Simulation summary

| Compound | Symmetry | Case | lab value | Functional | Remark | Result |
|---|---|---|---|---|---|---|
| VNbO4 (vanadium niobium oxide) | Cmmm | at 4 GPa | - | GGA-PBE | doubtful | largest single-site spin moment (m_max) 1.565 Bohr magnetons |
| akimotoite (magnesium metasilicate) | R-3 | - | MgSiO3 (enstatite, Pbca): band gap 8.8 eV (300 K, normal-incidence specular reflectance) | HSE | - | computed direct band gap 8.538 eV |
| beta-NaS | P63/mmc | - | NaS (R-3m): volume 26.23 Å³/atom (diffraction) | CHGNet 0.3.0 (machine-learned potential) | - | volume per atom 23 Å3/atom |
| RuFeAl2 | P4/mmm | at 6 GPa | - | GGA-PBE | - | lattice constant a 2.924 Å; c lattice constant 5.828 Å; volumetric mass density 7.026 g/cc; mean nearest-neighbour distance 2.516 Å; shortest Fe–X distance (X in the first shell) 2.501 Å; maximum distance from Fe to its first-shell neighbors 2.501 Å |
| thortveitite-type YPS | - | - | - | GGA-PBE | - | computed bandgap energy 4.9 eV |
| NbZrCrN3 (niobium zirconium chromium nitride) | P3m1 | - | - | AM05 | - | net magnetization 0.0 Bohr magnetons per atom |
| γ-indium(II) selenide | R3m | - | - | PBE+D4 | - | volume per atom 29 Å3/atom |
| fcc molybdenum | - | - | - | GGA-PBEsol | - | DOS near EF (about ±0.2 eV) 1.225 states/eV per atom; mean Fermi velocity ⟨vF⟩ 5.558 10⁵ m/s |
| ScInN2 (scandium indium nitride) | R-3m | (0001) plane strained biaxially by -1.2% | - | WC | - | volume per atom 12 Å3/atom |
| GeSi | Cm | - | Si0.5Ge0.5 (diamond-type random alloy, Fd-3m): highest zone-centre phonon 490 cm⁻¹ (film, 300 K, Raman scattering) | PET-OMat-S (machine-learned potential) | without LO-TO splitting | highest Γ-point phonon frequency 467 cm-1 |
| NiS2Se2Ti2 | Cm | -3% axial strain in the [100] direction | - | GGA-PBE | - | DOS near EF (about ±0.2 eV) 0.385 states/eV per atom |
| cubic HfO2 | Fm-3m | - | volume 11.15 Å³/atom (diffraction) | WC | - | volume per atom 11 Å3/atom |
| InFe3O6 (indium iron oxide) | R3 | (0001) plane strained biaxially by -1% | - | GGA-PBEsol | - | volume per atom 10 Å3/atom |
| AsBInP | Pmm2 | - | - | GGA-PBE | - | bulk modulus 82 GPa |
| delafossite CuTaN2 | R-3m | +2.4% biaxial strain in the (0001) plane | - | MACE-MPA-0 (machine-learned potential) | - | E_strain 18.81 meV atom⁻¹; direction-averaged in-plane stress σip (positive for tension) 9.408 GPa |
| gamma-titanium monoaluminide | - | at 9 GPa | - | EAM (force field) | without LO-TO splitting | highest Γ-point phonon frequency 468 cm-1 |